First-principles data

| formula | symmetry | theory | result | expt. |
|---|---|---|---|---|
| Ruddlesden–Popper Ti2Sr3O7 | #139 | hybrid DFT (HSE06) | density 5.069 g/cm3; mean nearest-neighbour (NN) spacing 2.106 Å; lattice parameter a 3.895 Å; c-axis length 20.32 Å; average nearest-neighbor distance at the 6-coordinate Ti site 1.952 Å | a = 3.901, c = 20.339 Å (Rietveld refinement of powder X-ray diffraction) |
| VNi3 | R-3m | DFT (PBEsol) | density 8.735 g/cm3; mean nearest-neighbour (NN) spacing 2.457 Å; lattice parameter a 4.926 Å; c-axis length 18.48 Å; average nearest-neighbor distance at the 12-coordinate V site 2.483 Å | - |